Benchmark for C2H9Cl2NNiO4 (P21)

Volume: calculated: r2SCAN+U+rVV10 9.51 Å³/atom | measured: 9.82 Å³/atom (293 K, diffraction)